| Compound | Symmetry | Case | Functional | Remark | Result | lab value |
|---|---|---|---|---|---|---|
| CuInGeS4 | I-4 | - | mBJ | - | calculated direct band gap 1.798 eV | - |
| MgO8Zn7 | P3m1 | - | GGA-PBEsol | - | calculated direct band gap 0.990 eV | - |
| Al4BP5 | R3m | - | HSE | - | calculated direct band gap 1.881 eV; hole effective mass (harmonic mean over directions) 0.351 m_e | - |
| Cs2LiInF6 | P-3m1 | +2.25% shear strain between [11-20] and [0001] | GGA-PBEsol | - | calculated direct band gap 5.614 eV | - |
| aluminum monophosphide | P4_2/mnm | biaxially strained by +3% in the (100) plane | PBEsol+D3(BJ) | - | calculated direct band gap 1.317 eV | unstrained AlP (F-43m): smallest direct gap 3.56 eV (300 K) |
| BaHgSe2 | Amm2 | -1% [100] uniaxial strain | HSE | - | calculated direct band gap 2.193 eV | unstrained BaHgSe2 (Pmc21): band gap 1.56 eV (optical diffuse reflectance spectroscopy) |
| Ga2InP3 | I-4m2 | biaxially strained by -1.5% in the (001) plane | HSE | - | calculated direct band gap 2.182 eV | - |
| Ba2LaNbO6 | C2/m | - | HISS | - | calculated direct band gap 5.410 eV | - |
| Ca2MgSe3 | P-3m1 | on the lattice of Ca2MgS3 | HSE | - | calculated direct band gap 3.895 eV | - |
| oxygen | Cmme | - | r²SCAN+D3(BJ) | - | calculated direct band gap 1.105 eV | - |
| Bi2Ca2O2Pb3 | P-4m2 | - | HSE | doubtful | calculated direct band gap 0.837 eV | - |
| Zn4S2SeTe | Pm | -1.6% uniaxial strain along [100] | DD-RSH-CAM | - | calculated direct band gap 2.482 eV | - |
| Cs2GaF5 | P4/mmm | - | HSE | - | calculated direct band gap 7.756 eV; hole effective mass (harmonic mean over directions) 4.584 m_e; GH 12.78 GPa; Young's modulus (Voigt–Reuss–Hill average) 32.41 GPa; elastic stiffness constant C11 39.88 GPa; elastic stiffness constant C12 5.13 GPa | - |
| CdPbS2 | R3m | - | r²SCAN+SOC | - | calculated direct band gap 1.368 eV | - |
| Al5Ga3P8 | P3m1 | - | MS-PBEl | - | calculated direct band gap 2.131 eV | - |
| chalcopyrite ZnSiP2 | I-42d | +1% biaxial strain in the (100) plane | DD-r²SCANH | - | calculated direct band gap 2.106 eV | unstrained ZnSiP2 (I-42d): smallest direct gap 3.03 eV (80 K, thermoreflection) |
| dibismuth triselenide | P2_1/m | - | CAM-B3LYP | - | calculated direct band gap 3.875 eV | Bi2Se3 (quintuple-layer structure, R-3m): band gap 0.3 eV (ARPES) |
| H6IrKLiRb | F-43m | - | r²SCAN+SOC | - | calculated direct band gap 3.734 eV | - |
| AlHSnSr | P3m1 | - | DSH | - | calculated direct band gap 1.603 eV | - |
| Ca3O4Zn | Cmmm | -2.4% [001] uniaxial strain | r²SCAN+D3(BJ)-ATM | - | calculated direct band gap 3.770 eV | - |
| Cl6LiRb2Y | Fm-3m | - | WC | - | calculated direct band gap 4.886 eV | - |
| caesium hexafluoroplatinate(IV) | Fm-3m | - | WC | - | calculated direct band gap 2.880 eV | - |
| Ga2InN6Y3 | C2/m | - | GGA-PBEsol | - | calculated direct band gap 0.407 eV | - |
| CrCu2S4 | P-42m | biaxially strained by -1% in the (001) plane | mTASK | - | calculated direct band gap 0.647 eV | - |